Within GFN1-xTB (tight binding), α-Sn (Fd-3m) (-0.8% uniaxial strain along [001]) is found to have a lowest zone-center optical phonon frequency (negative if imaginary) of 213.8 cm⁻¹.

ScAlN2 (P3m1) (at 15 GPa) was studied in DFT-r2SCAN, where its lowest zone-center optical phonon frequency (negative if imaginary) equals 119.1 cm⁻¹, its orientationally averaged electronic relative permittivity ε$_{r}$,∞ equals 5.606, its directionally averaged long-wavelength refractive index equals 2.368 and its optical anisotropy Δn (n$_{e}$ − n$_{o}$) equals 0.101.

LaBiSc2O6 (P3m1) was studied in SevenNet-l3i5 (machine-learned potential), where its lowest zone-center optical phonon frequency (negative if imaginary) equals 47.34 cm⁻¹.

As measured, unstrained MgSiP2 (I-42d) has an electronic permittivity of 7.622 (single crystal, along c, ellipsometry). chalcopyrite MgSiP2 (I-42d) (+3% biaxial strain in the (001) plane, other dimensions held) was studied in DFT-PBE, where its lowest zone-center optical phonon frequency (negative if imaginary) equals 132.4 cm⁻¹, its orientationally averaged electronic relative permittivity ε$_{r}$,∞ equals 8.767 and its directionally averaged long-wavelength refractive index equals 2.961.

Within MACE-MPA-0 (machine-learned potential), InScO$_{3}$ (R3c, no. 161) is found to have a lowest zone-center optical phonon frequency (negative if imaginary) of 135.2 cm⁻¹.

Within PET-OMAD-S (machine-learned potential), NbWC (P3m1, no. 156) is found to have a lowest zone-center optical phonon frequency (negative if imaginary) of 130.6 cm⁻¹.

Within PET-OMAD-S (machine-learned potential), wurtzite AlP (+2% uniaxial deformation along [1$\bar{1}$00]) is found to have a lowest zone-center optical phonon frequency (negative if imaginary) of 96.34 cm⁻¹.

Within MACE-MPA-0 (machine-learned potential), TiZrMo$_{4}$N$_{6}$ (P3m1, no. 156) is found to have a lowest zone-center optical phonon frequency (negative if imaginary) of 69.33 cm⁻¹.

TaNbGa$_{6}$ (P4/mmm, no. 123) was studied in DFT-PBEsol, where its lowest zone-center optical phonon frequency (negative if imaginary) equals 84.65 cm⁻¹.

Within PET-OMat-S (machine-learned potential), SnGeSi6 (P-42m) (+1.5% uniaxial strain along [110]) is found to have a lowest zone-center optical phonon frequency (negative if imaginary) of 82.45 cm⁻¹.

Ta$_{2}$NbPS$_{10}$ (Pmm2, no. 25) was studied in SevenNet-l3i5 (machine-learned potential), where its lowest zone-center optical phonon frequency (negative if imaginary) equals -318.3 cm⁻¹.

MnFe$_{3}$ (Pm$\bar{3}$m, no. 221) (+1% (001) biaxial strain) was studied in DFT-PBE (remark: doubtful), where its lowest zone-center optical phonon frequency (negative if imaginary) equals 142.2 cm⁻¹.

Within DFT-PBEsol, YB$_{6}$ (Pm$\bar{3}$m, no. 221) (with the lattice vectors of LaB$_{6}$) is found to have a lowest zone-center optical phonon frequency (negative if imaginary) of 80.55 cm⁻¹.

Cu$_{2}$S (Pn$\bar{3}$m, no. 224) was studied in WC, where its lowest zone-center optical phonon frequency (negative if imaginary) equals -37.16 cm⁻¹.

Within revPBE+D3(BJ), a 2D form of BiSbSTe$_{2}$ is found to have a lowest zone-center optical phonon frequency (negative if imaginary) of 44.63 cm⁻¹.

Within PET-OMat-S (machine-learned potential), Co3PdMn3 (R3) is found to have a lowest zone-center optical phonon frequency (negative if imaginary) of 140.5 cm⁻¹.

Sr6CN2Te (P4/mmm) was studied in PET-OMAD-S (machine-learned potential), where its lowest zone-center optical phonon frequency (negative if imaginary) equals -154.1 cm⁻¹.

Mg3ZnO4 (Pmmm) was studied in DFT-PBEsol, where its lowest zone-center optical phonon frequency (negative if imaginary) equals 150.6 cm⁻¹ and its orientationally averaged electronic relative permittivity ε$_{r}$,∞ equals 3.628.

Within DFT-PBE, TiSiC$_{2}$ (P6$_{3}$mc, no. 186) (under an applied pressure of 8 GPa) is found to have a lowest zone-center optical phonon frequency (negative if imaginary) of 99.29 cm⁻¹.

RbN$_{2}$ (I4/mmm, no. 139) (-1.5% (100) biaxial strain) was studied in DFT-PBEsol, where its lowest zone-center optical phonon frequency (negative if imaginary) equals 160.6 cm⁻¹.

Within PET-OMat-S (machine-learned potential), InGaGe (P63/mmc) (remark: doubtful: it relaxed to a cell whose proportions differ from the given one's by over 8%) is found to have a lowest zone-center optical phonon frequency (negative if imaginary) of -54.28 cm⁻¹.

Experimentally, unstrained LaAlO3 (perovskite, R-3c) has an electronic permittivity of 4.51 (single crystal, FTIR reflectivity with factorized TO-LO fit). Within DFT-PBEsol, rhombohedral perovskite LaAlO$_{3}$ (+2% uniaxial deformation along [0001]) is found to have a lowest zone-center optical phonon frequency (negative if imaginary) of -58.64 cm⁻¹ and an orientationally averaged electronic relative permittivity ε$_{r}$,∞ of 4.760.

hexagonal Rb$_{3}$Sb (-1.5% uniaxial deformation along [1$\bar{1}$00]) was studied in DFT-PBEsol, where its lowest zone-center optical phonon frequency (negative if imaginary) equals 29.45 cm⁻¹.

SnHf$_{3}$Se$_{8}$ (P$\bar{4}$, no. 81) was studied in PET-MAD-S 1.6 (machine-learned potential), where its lowest zone-center optical phonon frequency (negative if imaginary) equals 32.51 cm⁻¹.

cubic BaSi$_{2}$ (P4$_{1}$32, no. 213) was studied in DFT-PBE, where its lowest zone-center optical phonon frequency (negative if imaginary) equals 54.22 cm⁻¹.

AlN was studied in PBE+D2, where its lowest zone-center optical phonon frequency (negative if imaginary) equals 226.4 cm⁻¹.

Within SevenNet-0 (machine-learned potential), ZnScGaC$_{2}$ (P$\bar{4}$m2, no. 115) is found to have a lowest zone-center optical phonon frequency (negative if imaginary) of 122.4 cm⁻¹.

Within DFT-r2SCAN, a 2D form of MoTe$_{2}$ (uniaxial strain of +4.8% parallel to the shortest primitive vector) is found to have a lowest zone-center optical phonon frequency (negative if imaginary) of 115.0 cm⁻¹.

Tl$_{2}$TeCl$_{6}$ (Fm$\bar{3}$m, no. 225) (-2% uniaxial deformation along [001]) was studied in PET-MAD-S 1.6 (machine-learned potential), where its lowest zone-center optical phonon frequency (negative if imaginary) equals -43.90 cm⁻¹.

Sr$_{2}$ZrSnO$_{6}$ (P4/mmm, no. 123) was studied in MACE-MPA-0 (machine-learned potential), where its lowest zone-center optical phonon frequency (negative if imaginary) equals -152.4 cm⁻¹.

Within DFT-r2SCAN, Sb$_{5}$GaN$_{4}$As$_{2}$ (P31m, no. 157) is found to have a lowest zone-center optical phonon frequency (negative if imaginary) of 42.94 cm⁻¹.

Within optB86b-vdW, AlB2-type ScB$_{2}$ (P6/mmm, no. 191) (-1.5% uniaxial deformation along [1$\bar{1}$00]) is found to have a lowest zone-center optical phonon frequency (negative if imaginary) of 419.5 cm⁻¹.